First-principles data

Task: estimate the r²SCAN+rVV10 result for WO2Cl2 in Fmm2, orthorhombic.
Answer: ρ_calc 4.62 g/cc, energy relative to competing phases -17 meV per atom and cohesive energy 5.16 eV atom⁻¹
In experiments on WO2Cl2 (Immm), the density is 4.586 g/cm³.

Task: estimate the r²SCAN+U result for MnPO4 in I-4, tetragonal.
Answer: V/N 13.2 Å^3/atom

Q: What does r²SCAN+rVV10 give for CoRuP in P-62m, hexagonal?
A: The maximum magnetic moment on an individual atom is 1.02 Bohr magnetons, the μ0M is 0.51 T, the modulus of the electron spin polarization P(EF) is 26 % and the FM stabilisation energy against the most favourable competing order is 24 meV per magnetic atom.

Task: estimate the r²SCAN result for EuNiP in P6_3/mmc, hexagonal.
Answer: bulk modulus 96 GPa

Q: What does r²SCAN+rVV10 give for KCu3Te3 in Immm, orthorhombic?
A: The enthalpy of formation is -0.36 eV atom⁻¹.

Task: estimate the r²SCAN+U result for Rb7Fe2F11 in C2/m.
Answer: computed Eg 3.01 eV

Q: What does r²SCAN give for InAl3O3N2 in P6_3mc, hexagonal?
A: The bulk modulus is 203 GPa.

Task: estimate the r²SCAN+D3 result for YAl3C3 in P63/mmc.
Answer: V/N 12.4 Å^3/atom

Task: estimate the PBE result for B2 NbRu in Pm-3m, cubic.
Answer: enthalpy of formation -0.17 eV atom⁻¹

Q: What does r²SCAN give for CaTcSiO5 in C2/c, monoclinic?
A: The ρ_calc is 4.31 g/cc, the energy relative to competing phases is 1 meV per atom and the cohesive energy is 6.07 eV atom⁻¹.

Q: What does r²SCAN give for double perovskite NaCa2IO6?
A: The ρ_calc is 4.27 g/cc and the cohesive energy is 4.34 eV atom⁻¹.

Task: estimate the r²SCAN+U+rVV10 result for Cs2RbMn2F9 in C2, monoclinic.
Answer: enthalpy of formation -2.96 eV atom⁻¹

Task: estimate the r²SCAN+rVV10 result for YWO4Br in P-1.
Answer: enthalpy of formation -2.76 eV atom⁻¹

Task: estimate the r²SCAN result for BaBC3N3 in R-3c.
Answer: ρ_calc 3.01 g/cc and cohesive energy 6.01 eV atom⁻¹

Q: What does r²SCAN+rVV10 give for RbKGe2Cl6 in Pm?
A: The ρ_calc is 2.80 g/cc, the energy relative to competing phases is 1 meV per atom and the cohesive energy is 3.33 eV atom⁻¹.

Q: What does HSE06 give for Fr2RbCdF5 in P4/mmm, tetragonal?
A: The computed Eg^dir is 5.95 eV.

Q: What does r²SCAN+rVV10 give for SrThN2 in R-3m?
A: The enthalpy of formation is -1.59 eV atom⁻¹.

Task: estimate the HSE06 result for CsInCl3 in R-3, rhombohedral.
Answer: computed Eg^dir 2.77 eV
Experimentally, CsInCl3 (charge-ordered distorted double perovskite, I4/m) has an optical gap of 3.0 eV (300 K, optical absorbance).

Task: estimate the PBEsol result for CaVSiO5 in C2/c.
Answer: largest transfer integral within the frontier d-band manifold 0.438 eV, variation in orbital energy among the frontier d orbitals 0.56 eV, frontier d-electron bandwidth W 1.89 eV and dimensionality of the strong-hopping network 1

Q: What does r²SCAN+rVV10 give for Ca2O(OH)2 in P-3m1, trigonal?
A: The ρ_calc is 2.64 g/cc, the energy relative to competing phases is 29 meV per atom and the cohesive energy is 4.90 eV atom⁻¹.

Q: What does r²SCAN+rVV10 give for Lu2C in R-3m, rhombohedral?
A: The V/N is 20.3 Å^3/atom.

Task: estimate the r²SCAN+U result for Ba2FeTiO6 in R-3m, rhombohedral.
Answer: magnetization M 0.00 μB/atom

Q: What does HSE06 give for ScAl3C2O2 in P3m1, trigonal?
A: The computed Eg^dir is 2.34 eV.

Q: What does r²SCAN give for Sr2ZnN2 in I4/mmm, tetragonal?
A: The ρ_calc is 4.70 g/cc, the energy relative to competing phases is -146 meV per atom and the cohesive energy is 3.65 eV atom⁻¹.